Calculated properties

At the WC level, Ca$_{3}$MgZn$_{3}$ [Imm2] shows a formation energy per atom of -0.13 eV/atom.
At the HSE12s level, Ge$_{2}$Rh$_{2}$U [I4/mmm] (+0.8% uniaxial strain along [100]) shows a magnetic moment of 0.00 μB/atom.
According to HSE06, AsAuPb [P2$_{1}$3] has a Poisson's ratio (Hill) of 0.410, an isotropic aggregate V$_{P}$ of 2.801 km/s, a transverse wave speed c$_{T}$ in a polycrystalline solid of 1.093 km/s and an elastic-constant Debye temperature T$_{D}$ of 128.4 K.
At the r2SCAN level, GaMn$_{6}$Sn [P4/mmm] (remark: not the ground state; doubtful) shows a volume of 15.5 Å³/atom.
At the HSE06 level, Fe$_{2}$MgMnN [P4/mmm] (+1% biaxial strain in the (001) plane) shows a magnetic moment of 1.64 μB/atom.
According to r2SCAN+D3(BJ), Se$_{5}$TeZr$_{3}$ [R3] has a formation energy per atom of -1.49 eV/atom.
At the PBEsol level, C$_{5}$Nb$_{2}$Ta$_{2}$ [Cm] (+1.2% biaxial strain in the (001) plane) shows a volume of 12.0 Å³/atom.
According to HSE06, In2Ga2BAs5 [Cm] (+1% uniaxial strain along [100]) has a cell length a of 13.37 Å, a lattice constant b of 3.973 Å, a cell parameter along the c axis of 9.845 Å, a D$_{calc}$ of 5.480 g/cc, an average nearest-neighbor distance ⟨d$_{NN}$⟩ of 2.351 Å and a minimum distance from In to its nearest neighbors of 2.574 Å.
At the r2SCAN level, SrAlB2O6 [R-3] (at 2 GPa) shows a density of states N(E) averaged over approximately E$_{F}$ ± 0.2 eV of 0.770 states/eV per atom.
At the PET-OMat-S (machine-learned potential) level, S$_{6}$Se$_{2}$Sn$_{3}$Ti [C2] (+1.6% biaxial strain in the (100) plane, other dimensions held) shows an E$_{strained}$ − E$_{unstrained}$ of 3.057 meV/atom and an average in-plane normal stress (+ tensile, − compressive) of 1.188 GPa.
At the HSE06 level, chalcopyrite CuInTe$_{2}$ (-2.25% uniaxial strain along [001], other dimensions held) shows a calculated VBM–CBM gap of 1.08 eV. Measurements on unstrained CuInTe2 (chalcopyrite, I-42d) find a band gap of 0.98 eV.
According to r2SCAN, HgIn4Sb4Se [R3m] (-0.8% uniaxial strain along [11-20]) has a volume of 34.1 Å³/atom.
At the HSE06 level, FeGe$_{2}$Sc$_{2}$Zn$_{4}$ [I4/mmm] (on the lattice of Sc2FeAl4Ge2) shows a density of states N(E) averaged over approximately E$_{F}$ ± 0.2 eV of 0.313 states/eV per atom, a spin polarization ratio near the Fermi energy of -13.19 % and a largest on-site spin moment of 2.783 Bohr magnetons.
At the r2SCAN level, Hg2Ga3AlIn2 [Immm] shows a formation energy per atom of 0.12 eV/atom.
According to PBEsol, InSnTi$_{6}$ [Pmm2] has a volume of 17.4 Å³/atom.
At the PBEsol level, Hg$_{3}$SSe$_{4}$Zn$_{2}$ [R3m] shows a volume of 25.6 Å³/atom.
According to r2SCAN+D3(BJ), I$_{6}$MgSr$_{2}$ [C2/m] has a cell length a of 16.09 Å, a lattice constant b of 4.522 Å, a cell parameter along the c axis of 10.71 Å, a D$_{calc}$ of 4.192 g/cc, an average nearest-neighbor distance ⟨d$_{NN}$⟩ of 3.090 Å and a conventional-cell β of 102.3 deg.
According to r2SCAN, Cl$_{12}$Cu$_{2}$SiSn [P$\bar{1}$] has a magnetic moment of 0.12 μB/atom.
At the SevenNet-l3i5 (machine-learned potential) level, corundum-type Mg$_{4}$O$_{9}$Ta$_{2}$ (P-3c1 order with 67% unlike pairs) shows a volume of 11.2 Å³/atom. Experimentally, Mg4O9Ta2 (P-3c1) has a volume of 10.82 Å³/atom (diffraction).
According to r2SCAN, Ag$_{2}$Cu$_{4}$In$_{2}$Ni [C2/m] (on the lattice of AuCu4Ag2In2) has a density of states N(E) averaged over approximately E$_{F}$ ± 0.2 eV of 0.380 states/eV per atom.
According to HSE06, Al$_{5}$Sb$_{3}$Se$_{3}$ [Pmm2] (+0.8% uniaxial strain along [010]) has a cell length a of 4.160 Å, a lattice constant b of 12.55 Å, a cell parameter along the c axis of 6.013 Å, a D$_{calc}$ of 3.898 g/cc, an average nearest-neighbor distance ⟨d$_{NN}$⟩ of 2.472 Å and a minimum distance from Se to its nearest neighbors of 2.323 Å.
At the BEEF-vdW level, Cu4Zn2SiGeS8 [C2] (+3% uniaxial strain along [010]) shows a m$_{e}$* of 0.22 mₑ.
According to SevenNet-0 (machine-learned potential), Mg3Lu4Al [P4/mmm] has a frequency of the lowest Γ-point optical mode (negative values denote imaginary frequencies) of 38.10 cm^-1.
At the r2SCAN level, TaAu3 [Pmmn] shows a volume of 17.3 Å³/atom.
At the PBEsol+SOC level, Fe$_{3}$Ni [Immm] (at 8 GPa) shows a magnetic moment of 1.99 μB/atom.
At the LDA level, Cu$_{3}$Ir [C2/m] (-1% biaxial strain in the (001) plane) shows a density of states N(E) averaged over approximately E$_{F}$ ± 0.2 eV of 0.677 states/eV per atom and an average electron speed at the Fermi level of 3.831 10⁵ m/s.
At the AM05 level, BrF$_{6}$Li [R$\bar{3}$m] shows a volume of 16.9 Å³/atom.
At the PBEsol level, LiNaO$_{4}$S [I$\bar{4}$] shows a volume of 13.6 Å³/atom. In experiments on LiNaO4S (P31c), the volume is 11.83 Å³/atom (296 K, diffraction).
At the HSE06 level, Cd$_{3}$HgSe$_{4}$ [Pmm2] shows a volume of 29.2 Å³/atom.
At the PBEsol level, an atomically thin sheet of S$_{2}$Ta (remark: without LO-TO splitting) shows a top zone-centre optical mode of 375 cm^-1.
At the PBEsol level, wurtzite CdTe [P6$_{3}$mc] (+0.8% biaxial strain in the (10-10) plane) shows a m$_{e}$* of 0.06 mₑ. Experiment gives unstrained CdTe (F-43m) an electron mass of 0.098 m_e.
According to PBEsol, argyrodite BrLi$_{6}$O$_{5}$P has a Poisson's ratio (Hill) of 0.272, an isotropic aggregate V$_{P}$ of 6.333 km/s, a transverse wave speed c$_{T}$ in a polycrystalline solid of 3.543 km/s and an elastic-constant Debye temperature T$_{D}$ of 529.8 K.